MgBeS4 in P21/c
functional: DFT (PBE)
volume: 16.6 Å³ per atom

GeBi$_{2}$Te$_{4}$ in R3m
functional: rVV10
formation energy: -0.18 eV per atom
experiment: GeBi2Te4 (R-3m): formation enthalpy = -149.8 kJ/mol (powder, 298 K, EMF of concentration cells)

ordered Zr$_{0.5}$Ti$_{0.5}$Pb in Pmma
functional: PET-OMat-S (machine-learned potential)
formation energy: 0.00 eV per atom

In$_{6}$GaAlN$_{8}$ in Pm
functional: DFT (PBE)
shortest distance from Al to its first shell of neighbours: 1.886 Å
longest distance from Al to its first shell of neighbours: 2.050 Å

SnGe5Si10 in P1, -2.4% uniaxial strain along [010]
functional: PET-OMat-S (machine-learned potential)
volume: 21.8 Å³ per atom

ZrNbN2 in P-6m2, +1.5% uniaxial strain along [11-20]
functional: DFT (PBE)
lattice constant c: 5.557 Å
density: 7.685 g/cm³
mean distance to the nearest neighbour: 2.229 Å
shortest distance from Zr to its first shell of neighbours: 2.285 Å
longest distance from Zr to its first shell of neighbours: 2.301 Å
mean transverse strain: -0.349 %

In$_{4}$Al$_{2}$B$_{2}$Sb$_{3}$As$_{5}$ in Amm2, +3.38% [100]/[010] shear strain
functional: MACE-MPA-0 (machine-learned potential)
energy relative to the unstrained cell: 1.221 meV/atom
shear stress: 0.438 GPa

zinc-blende GaAs in F-43m
functional: PBEsol0
calculated smallest direct gap: 1.498 eV
experiment: band gap = 1.43 eV (bulk)

Al$_{3}$Zn in Pm$\bar{3}$m
functional: DFT (PBE)
density: 3.738 g/cm³
mean distance to the nearest neighbour: 2.843 Å
lattice constant a: 4.021 Å
mean distance from the Al site to its 12 nearest neighbours: 2.843 Å

In$_{2}$GaP$_{3}$ in I$\bar{4}$m2, -3% biaxial strain in (001), no Poisson relaxation
functional: DFT (PBEsol)
lowest optical phonon at the zone centre (negative if imaginary): 52.65 cm⁻¹

TaW$_{2}$MoSe$_{8}$ in P$\bar{6}$m2
functional: PBE+D3(BJ)
density: 8.774 g/cm³
mean distance to the nearest neighbour: 2.547 Å
lattice constant a: 3.314 Å
lattice constant c: 25.39 Å
mean distance from the Mo site to its 6 nearest neighbours: 2.533 Å

PdNi7Ge4Si4 in Pm, +0.75% biaxial strain in the (001) plane
functional: DFT (PBEsol)
density of states within about 0.4 eV of the Fermi level: 0.326 states/eV per atom

rutile manganese dioxide
functional: PET-OMat-S (machine-learned potential)
remark: not the ground state
volume: 9.8 Å³ per atom
experiment: volume = 9.25 Å³/atom (diffraction)

CuBiS3 in R-3c, at 6 GPa
functional: PET-OMAD-S (machine-learned potential)
volume: 17.9 Å³ per atom

rutile-type calcium bromide in P4$_{2}$/mnm, uniaxial [110] strain of +2%
functional: DFT (PBE)
volume: 35.1 Å³ per atom
experiment: unstrained CaBr2 (Pnnm): volume = 32.74 Å³/atom (diffraction)

TiPt6Si6 in P6/mmm, at 10 GPa
functional: CHGNet 0.3.0 (machine-learned potential)
volume: 14.8 Å³ per atom